{"compound": "Fe3Co2Ga3", "space_group": "Cmmm", "method": "phonons alone in PBEsol, with the spins held in order, at 300 K", "phonon-limited resistivity at 300 K [μΩ cm]": 25.29, "phonon-limited mean free path of electrons at 300 K [nm]": 10.9}
{"compound": "Li2Pd2Be7B", "space_group": "R3m", "system": "spin-orbit: if heavy", "method": "phonons alone in r²SCAN, at 300 K", "phonon-limited resistivity at 300 K [μΩ cm]": 16.08, "mean free path of electrons at 300 K in r2SCAN, with any correction for spin-orbit coupling [nm]": 14.2}
{"compound": "LiAg2O3", "space_group": "Pmmn", "system": "spin-orbit: if heavy", "method": "phonons alone in r²SCAN, at 300 K", "phonon-limited resistivity at 300 K [μΩ cm]": 32.41, "mean free path of electrons at 300 K in r2SCAN, with any correction for spin-orbit coupling [nm]": 4.8}
{"compound": "CaIrSi", "space_group": "Pnma", "system": "spin-orbit: if heavy", "method": "the Boltzmann equation for a metal (on r²SCAN's electron-phonon coupling, with PBEsol's spin-orbit correction)", "phonon-limited resistivity at 300 K [μΩ cm]": 42.04, "phonon-limited resistivity at 300 K along the best direction in r2SCAN, with any correction for spin-orbit coupling [μΩ cm]": 25.97, "ratio of the highest to the lowest resistivity by direction in r2SCAN, with any correction for spin-orbit coupling": 3.22, "mean free path of electrons at 300 K [nm]": 5.5, "Drude lifetime of the electrons at 300 K in r2SCAN, with any correction for spin-orbit coupling [fs]": 12.7, "resistivity at 300 K of a square wire 8 nm wide in r2SCAN, with any correction for spin-orbit coupling [μΩ cm]": 36.0}
{"compound": "VFe3", "space_group": "Fm-3m", "method": "phonons alone in PBEsol, with the spins held in order, at 300 K", "phonon-limited resistivity at 300 K [μΩ cm]": 17.45, "phonon-limited mean free path of electrons at 300 K [nm]": 9.3}
{"compound": "V4C3", "space_group": "R-3m", "system": "spin-orbit: if heavy", "method": "phonons alone in r²SCAN, at 300 K", "phonon-limited resistivity at 300 K [μΩ cm]": 33.32, "mean free path of electrons at 300 K in r2SCAN, with any correction for spin-orbit coupling [nm]": 5.0}
{"compound": "CoBe8Ga", "space_group": "R-3m", "system": "spin-orbit: if heavy", "method": "phonons alone in r²SCAN, at 300 K", "phonon-limited resistivity at 300 K [μΩ cm]": 27.28, "mean free path of electrons at 300 K in r2SCAN, with any correction for spin-orbit coupling [nm]": 6.0}
{"compound": "MgTi2N3", "space_group": "Immm", "system": "spin-orbit: if heavy", "method": "phonons alone in r²SCAN, at 300 K", "phonon-limited resistivity at 300 K [μΩ cm]": 26.29, "mean free path of electrons at 300 K in r2SCAN, with any correction for spin-orbit coupling [nm]": 5.5}
{"compound": "NbSiAs", "space_group": "P4/nmm", "system": "spin-orbit: if heavy", "measured": "resistivity = 410 μΩ cm (300 K)", "method": "phonons alone in r²SCAN, at 300 K", "phonon-limited resistivity at 300 K [μΩ cm]": 41.03, "mean free path of electrons at 300 K in r2SCAN, with any correction for spin-orbit coupling [nm]": 13.3}
{"compound": "Cr3C2N", "space_group": "P-62m", "system": "spin-orbit: if heavy", "method": "phonons alone in r²SCAN, at 300 K", "phonon-limited resistivity at 300 K [μΩ cm]": 6.85, "mean free path of electrons at 300 K in r2SCAN, with any correction for spin-orbit coupling [nm]": 19.4}
{"compound": "Sc7B8O3", "space_group": "R-3m", "system": "spin-orbit: if heavy", "method": "phonons alone in r²SCAN, at 300 K", "phonon-limited resistivity at 300 K [μΩ cm]": 27.68, "mean free path of electrons at 300 K in r2SCAN, with any correction for spin-orbit coupling [nm]": 8.0}
{"compound": "tantalum phosphide", "space_group": "P-6m2", "system": "spin-orbit: if heavy", "measured": "TaP (I41md): resistivity = 77.98 μΩ cm (single crystal, in the basal plane, 300 K, dc transport in a PPMS)", "method": "the Boltzmann equation for a metal (on r²SCAN's electron-phonon coupling, with PBEsol's spin-orbit correction)", "phonon-limited resistivity at 300 K [μΩ cm]": 29.28, "phonon-limited resistivity at 300 K along the best direction in r2SCAN, with any correction for spin-orbit coupling [μΩ cm]": 17.91, "ratio of the highest to the lowest resistivity by direction in r2SCAN, with any correction for spin-orbit coupling": 2.40, "mean free path of electrons at 300 K in r2SCAN, with any correction for spin-orbit coupling [nm]": 24.7, "Drude lifetime of the electrons at 300 K in r2SCAN, with any correction for spin-orbit coupling [fs]": 57.1}
{"compound": "PdCuBe4", "space_group": "F-43m", "system": "spin-orbit: if heavy", "method": "phonons alone in r²SCAN, at 300 K", "phonon-limited resistivity at 300 K [μΩ cm]": 7.03, "mean free path of electrons at 300 K in r2SCAN, with any correction for spin-orbit coupling [nm]": 15.2}
{"compound": "CoNi2Cu", "space_group": "P4/mmm", "method": "phonons alone in PBEsol, with the spins held in order, at 300 K", "phonon-limited resistivity at 300 K [μΩ cm]": 2.67, "phonon-limited mean free path of electrons at 300 K [nm]": 50.1}
{"compound": "Zr4Mo3Re5", "space_group": "P-6m2", "system": "spin-orbit: if heavy", "method": "the Boltzmann equation for a metal (on r²SCAN's electron-phonon coupling, with PBEsol's spin-orbit correction)", "phonon-limited resistivity at 300 K [μΩ cm]": 81.11, "phonon-limited resistivity at 300 K along the best direction in r2SCAN, with any correction for spin-orbit coupling [μΩ cm]": 81.02, "ratio of the highest to the lowest resistivity by direction in r2SCAN, with any correction for spin-orbit coupling": 1.00, "mean free path of electrons at 300 K [nm]": 2.2, "Drude lifetime of the electrons at 300 K in r2SCAN, with any correction for spin-orbit coupling [fs]": 6.3, "resistivity at 300 K of a square wire 8 nm wide in r2SCAN, with any correction for spin-orbit coupling [μΩ cm]": 97.9}
{"compound": "Ca2Mg2Cu3Zn12", "space_group": "R-3m", "system": "spin-orbit: if heavy", "method": "phonons alone in r²SCAN, at 300 K", "phonon-limited resistivity at 300 K [μΩ cm]": 14.00, "mean free path of electrons at 300 K in r2SCAN, with any correction for spin-orbit coupling [nm]": 11.4}
{"compound": "MgPt5Si", "space_group": "P4/mmm", "system": "spin-orbit: if heavy", "method": "the Boltzmann equation for a metal (on r²SCAN's electron-phonon coupling, with PBEsol's spin-orbit correction)", "phonon-limited resistivity at 300 K [μΩ cm]": 21.45, "phonon-limited resistivity at 300 K along the best direction in r2SCAN, with any correction for spin-orbit coupling [μΩ cm]": 19.18, "ratio of the highest to the lowest resistivity by direction in r2SCAN, with any correction for spin-orbit coupling": 1.47, "mean free path of electrons at 300 K [nm]": 6.8, "Drude lifetime of the electrons at 300 K in r2SCAN, with any correction for spin-orbit coupling [fs]": 12.1, "resistivity at 300 K of a square wire 8 nm wide in r2SCAN, with any correction for spin-orbit coupling [μΩ cm]": 32.2}
{"compound": "Ti3C2O2", "space_group": "R-3m", "system": "spin-orbit: if heavy", "method": "phonons alone in r²SCAN, at 300 K", "phonon-limited resistivity at 300 K [μΩ cm]": 68.85, "mean free path of electrons at 300 K in r2SCAN, with any correction for spin-orbit coupling [nm]": 7.6}
{"compound": "Ti3Mo4C7", "space_group": "R-3m", "system": "spin-orbit: if heavy", "method": "phonons alone in r²SCAN, at 300 K", "phonon-limited resistivity at 300 K [μΩ cm]": 65.65, "mean free path of electrons at 300 K in r2SCAN, with any correction for spin-orbit coupling [nm]": 8.7}
{"compound": "α′-FeCo", "measured": "FeCo (phase not stated): resistivity = 7 μΩ cm (298 K, V-free equiatomic alloy)", "method": "phonons alone in PBEsol, with the spins held in order, at 300 K", "phonon-limited resistivity at 300 K [μΩ cm]": 2.44, "phonon-limited mean free path of electrons at 300 K [nm]": 59.9}
{"compound": "Mn2Al3", "space_group": "I4/mmm", "measured": "Mn2Al3 (phase not stated): resistivity = 500 μΩ cm (298 K)", "method": "phonons alone in PBEsol, with the spins held in order, at 300 K", "phonon-limited resistivity at 300 K [μΩ cm]": 27.02, "phonon-limited mean free path of electrons at 300 K [nm]": 6.8}
{"compound": "MgZrFe4", "space_group": "F-43m", "method": "phonons alone in PBEsol, with the spins held in order, at 300 K", "remark": "relaxed again to a volume 9% smaller than its try's", "phonon-limited resistivity at 300 K [μΩ cm]": 22.03, "phonon-limited mean free path of electrons at 300 K [nm]": 7.0}